Within rVV10, rhombohedral AlGaSr$_{2}$ [R3m] is found to have a computed band gap of 0.00 eV.

Within HSE06 hybrid DFT, tetragonal In$_{3}$NaP$_{2}$Te$_{2}$ [P-4m2] is found to have a computed band gap of 1.14 eV.

Within HSE06 hybrid DFT, trigonal F$_{6}$NaScSr [P312] is found to have a density of 3.166 g/cm³, a lattice constant a of 5.640 Å and a lattice constant c of 5.132 Å.

Within DFT (PBEsol), tetragonal Mg$_{5}$O$_{6}$Zn [P4/mmm] (+3% biaxial strain in the (001) plane) is found to have a lowest optical phonon at the zone centre (negative if imaginary) of 114.9 cm⁻¹, a mean lattice thermal conductivity at 300 K of 12.33 W/(m K), a lattice thermal conductivity across the c axis at 300 K of 13.71 W/(m K), a lattice thermal conductivity along the c axis at 300 K of 9.585 W/(m K) and a mean lattice thermal conductivity at 300 K with a single isotope of each element of 12.62 W/(m K).

Within PET-OMat-S (machine-learned potential), tetragonal CaPd$_{2}$Zr [P4/mmm] is found to have a volume of 21.0 Å³ per atom.

As measured, unstrained BaSb2O6 (P-31m) has a volume of 15.59 Å³/atom (294 K, diffraction). tetragonal barium antimonate [P4/mmm] (-1% biaxial strain in the (001) plane) was studied in DFT (PBEsol), where its volume equals 13.9 Å³ per atom.

orthorhombic beta-lithium aluminate was studied in r2SCAN meta-GGA (remark: without LO-TO splitting), where its highest zone-center phonon frequency equals 826 cm⁻¹.

Within PBEsol on HSE06 bands + SOC, hexagonal AlCsSi [P6$_{3}$/mmc] is found to have an electron mobility at 300 K (mean over directions) of 383.4 cm²/(V s), an electron mobility at 300 K (in the basal plane) of 480.4 cm²/(V s), an electron mobility at 300 K (along c) of 189.5 cm²/(V s), a hole mobility at 300 K (mean over directions) of 92.94 cm²/(V s), a hole mobility at 300 K (in the basal plane) of 110.4 cm²/(V s) and a hole mobility at 300 K (along c) of 57.93 cm²/(V s).